Simulation summary

LiBGeO<sub>4</sub> (space group #82), under biaxial strain of +2.4% in the (001) plane
functional: HSE06@PBE
calculated band gap: 6.6 eV

CaCdZnO<sub>3</sub> (space group #156)
functional: DFT-HSE06
calculated band gap: 2.0 eV

Ce<sub>3</sub>Ga (space group #221), pressurized to 2 GPa
functional: DFT-PBE
calculated band gap: 0.0 eV

MoSSe (space group #44)
functional: DFT-PBE
calculated band gap: 0.7 eV
experimental value: MoSSe (P3m1): band gap = 1.96 eV (film, 1 layer, 13 K, scanning tunnelling spectroscopy)

monoclinic InSe
functional: PBE0@PBE
calculated band gap: 1.6 eV
experimental value: InSe (phase not stated): band gap = 1.2 eV

Sn2MgO3 (space group P4/nmm)
functional: HSE06@PBE
calculated band gap: 1.8 eV

monoclinic HfO2 (space group P21/c)
functional: GW (G0W0 from PBE)
calculated band gap: 5.6 eV
experimental value: band gap = 5.7 eV (monoclinic)

GdLaRu4Si4 (space group Cmmm), -0.5% biaxial strain in the (010) plane
functional: DFT-r2SCAN
calculated band gap: 0.0 eV

CdHgBr4, sheet, +3.2% uniaxial strain in its plane, at right angles to a shortest lattice vector, other dimensions held
functional: HSE06@PBE
calculated band gap: 3.2 eV

HfPtSi (space group F-43m), +1% uniaxial strain along [001]
functional: DFT-PBE
calculated band gap: 1.2 eV

MgP<sub>2</sub>SnS<sub>6</sub>, 2D sheet
functional: HSE06@PBE
calculated band gap: 2.6 eV

GaAlSe<sub>3</sub> (space group #12)
functional: PBE0@PBE
calculated band gap: 1.6 eV

InSb (space group #71)
functional: DFT-PBEsol
calculated band gap: 0.0 eV
experimental value: InSb (zincblende, F-43m): band gap = 0.18 eV (298 K)

Al7Ga2P3As6 (space group Cm)
functional: HSE06@PBE
calculated band gap: 2.1 eV

ordered Hf<sub>0.75</sub>Ti<sub>0.25</sub>Te<sub>2</sub> (space group #10), under biaxial strain of +1.5% in the (001) plane
functional: DFT-PBE
calculated band gap: 0.0 eV

SnBr<sub>4</sub> (space group #14), pressurized to 4 GPa
functional: DFT (LDA)
calculated band gap: 1.9 eV